Simulation summary

rhombohedral H6RhY [R-3m] by SevenNet-0 (machine-learned potential) → enthalpy of formation -0.41 eV per atom
cubic Co3V [Pm-3m], biaxially strained by +0.8% in the (001) plane by DFT-PBEsol → cell volume per atom 10.5 A^3/atom [measured: unstrained Co3V (P6/mmm): volume = 11.21 Å³/atom (diffraction)]
tetragonal Co2FeIr12 [I4/m] by MS0 → net magnetic moment μ 0.51 μB per atom
Ca2CrO3I [P4/nmm], on the lattice of Ca2CrO3Br by HSE06+D3(BJ) → net magnetic moment μ 0.43 μB per atom